{"formula": "BiSb₃Se₃Te₃", "case": "2D sheet, biaxial in-plane strain ε = +1.2%", "xc": "DFT (PBEsol)", "average electron effective mass [m0]": 0.10}
{"formula": "Si2N2O", "sg": "Cmc21", "case": "+2% biaxial strain in the (100) plane", "xc": "PBE+D3", "orientationally averaged effective hole mass (harmonic average) [m0]": 2.272}
{"formula": "HgCd₂F₆", "sg": "P-3m1, trigonal", "case": "+3% equibiaxial strain in (0001)", "xc": "MACE-MPA-0 (machine-learned potential)", "strain energy [meV per atom]": 4.734, "average of the two in-plane principal stresses (tension taken as positive) [GPa]": 1.707}
{"formula": "Mg₃SeTe₂", "sg": "P3m1, trigonal", "case": "+1% (0001) biaxial strain, out-of-plane dimension fixed", "xc": "DFT (PBEsol)", "average distance from each atom to its closest neighbor [Å]": 2.692, "distance from magnesium to the closest atom in its first coordination shell [Å]": 2.580, "longest center-to-vertex distance in the Mg coordination polyhedron [Å]": 2.799}
{"formula": "Janus SnSSe", "case": "+1.5% (0001) biaxial strain, out-of-plane dimension fixed", "xc": "GW (G0W0 from LDA)", "computed band gap E_g [eV]": 1.22, "experimental value": "SnSSe (alloy, P-3m1): band gap 1.59 eV (nanostructure, diffuse reflectance)"}
{"formula": "TiC", "sg": "P3m1", "xc": "DFT-LDA", "density of states within about 0.2 eV of the Fermi energy [states/eV per atom]": 0.519}
{"formula": "CoMnV₂As₂", "sg": "R3m, rhombohedral", "case": "-3% equibiaxial strain in (11-20)", "xc": "DFT (PBE)", "out-of-plane strain normal to (11-20) [%]": 2.549}
{"formula": "TiGeO4", "sg": "F-43m", "case": "at 1.5 GPa", "xc": "MACE-MPA-0+D3(BJ) (machine-learned potential)", "V/N [Å³ per atom]": 22.6}
{"formula": "Pt2NiCu9", "sg": "P4/mmm", "case": "-2% biaxial strain in the (110) plane", "xc": "DFT-LDA", "unit-cell edge length a [Å]": 3.615, "unit-cell edge length c [Å]": 10.47, "crystal density [g/cm3]": 12.40, "average distance from each atom to its closest neighbor [Å]": 2.468, "distance from nickel to the closest atom in its first coordination shell [Å]": 2.434, "longest center-to-vertex distance in the Ni coordination polyhedron [Å]": 2.610}
{"formula": "1T-tin diselenide", "sg": "P-3m1, trigonal", "xc": "DFT-LDA", "V/N [Å³ per atom]": 24.5, "experimental value": "volume 25.64 Å³/atom (diffraction)"}
{"formula": "Ag3Cu3Sn2", "sg": "Amm2", "xc": "DFT (PBEsol)", "longest center-to-vertex distance in the Ag coordination polyhedron [Å]": 3.067}
{"formula": "orthorhombic tridymite (silica)", "sg": "C222₁, orthorhombic", "xc": "HSE06@PBE", "computed band gap E_g [eV]": 7.34, "experimental value": "SiO2 (quartz, P3121): band gap 9.0 eV (approximate)"}
{"formula": "Pd₄GeSi₃", "sg": "Pm, monoclinic", "case": "+1.2% equibiaxial strain in (001)", "xc": "DFT (PBEsol)", "density of states within about 0.2 eV of the Fermi energy [states/eV per atom]": 0.235, "strain energy [meV per atom]": 2.858, "average of the two in-plane principal stresses (tension taken as positive) [GPa]": 2.577}
{"formula": "HfGa8", "sg": "I4/mmm", "xc": "DFT (PBE)", "density of states within about 0.2 eV of the Fermi energy [states/eV per atom]": 0.508}
{"formula": "HfZr3O8", "sg": "P-42m", "xc": "DFT (PBEsol)", "computed E_g^dir [eV]": 4.184}
{"formula": "W₂VTaS₈", "sg": "Pmm2, orthorhombic", "case": "fixed TaNbW₂S₈ cell", "xc": "DFT-LDA", "density of states within about 0.4 eV of the Fermi energy [states/eV per atom]": 0.369, "spin polarization P close to the Fermi level [%]": -2.53, "maximum site-projected spin moment [Bohr magnetons]": 0.180}
{"formula": "NbW₂TiC₄", "sg": "Pmm2, orthorhombic", "case": "P = 5 GPa", "xc": "r2SCAN meta-GGA", "density of states within about 0.2 eV of the Fermi energy [states/eV per atom]": 0.529}
{"formula": "TiSnBa₂O₆", "sg": "P4/mmm, tetragonal", "case": "[100], [001] shear strain component = +3%", "xc": "DFT (PBE)", "average electron effective mass [m0]": 0.38}
{"formula": "Sn₂Ni₃Sb₂", "sg": "C2/m, monoclinic", "xc": "MACE-MPA-0 (machine-learned potential)", "V/N [Å³ per atom]": 18.5}
{"formula": "fcc gold", "xc": "DFT-LDA", "K_0 [GPa]": 197, "experimental value": "bulk modulus 169 GPa (298 K)"}
{"formula": "Al₂CuPt", "sg": "P4mm, tetragonal", "xc": "BLYP", "V/N [Å³ per atom]": 15.6}
{"formula": "A15 GaMo₃", "case": "+2.25% (001) biaxial strain, out-of-plane dimension fixed", "xc": "PW91", "density of states within about 0.2 eV of the Fermi energy [states/eV per atom]": 0.493}
{"formula": "Hg₃BN₃", "sg": "P4/mmm, tetragonal", "xc": "DFT (PBEsol)", "V/N [Å³ per atom]": 14.1}
{"formula": "NaPF₄", "sg": "R-3m, rhombohedral", "xc": "rev-vdW-DF2", "computed E_g^dir [eV]": 3.228}
{"formula": "Cu₃NiIr₂Co₂", "sg": "P1, triclinic", "xc": "MACE-MPA-0 (machine-learned potential)", "V/N [Å³ per atom]": 12.4}
{"formula": "KLaZrO4", "sg": "P4/nmm", "xc": "DFT (PBEsol)", "lowest optical phonon frequency at Γ (imaginary shown as negative) [cm⁻¹]": 37.48}
{"formula": "HfZrO₄", "sg": "P-4m2, tetragonal", "case": "+2% equibiaxial strain in (001)", "xc": "optB88-vdW", "remark": "without LO-TO splitting", "highest-frequency Γ mode without LO–TO splitting [cm⁻¹]": 646}
{"formula": "Al₂ScBiO₆", "sg": "R3, rhombohedral", "xc": "DFT (PBE)", "average electron effective mass [m0]": 0.58}
{"formula": "Ru2IrNi", "sg": "P3m1", "xc": "PET-OMat-S (machine-learned potential)", "K_0 [GPa]": 273}
{"formula": "SnGeC₆", "sg": "P-42m, tetragonal", "xc": "DFT (PBE)", "orientationally averaged effective hole mass (harmonic average) [m0]": 0.420, "polycrystalline shear modulus in the Voigt-Reuss-Hill approximation [GPa]": 166.2, "Hill-averaged Young's modulus [GPa]": 398.1, "elastic stiffness coefficient c11 [GPa]": 361.9, "elastic stiffness coefficient c12 [GPa]": 131.2}
{"formula": "La₂SbO₂", "sg": "I4/mmm, tetragonal", "xc": "DFT (PBEsol)", "V/N [Å³ per atom]": 22.2}
{"formula": "Sr2HfTiO6", "sg": "P4/mmm", "xc": "MACE-MPA-0 (machine-learned potential)", "ΔE_f [eV atom⁻¹]": -3.40}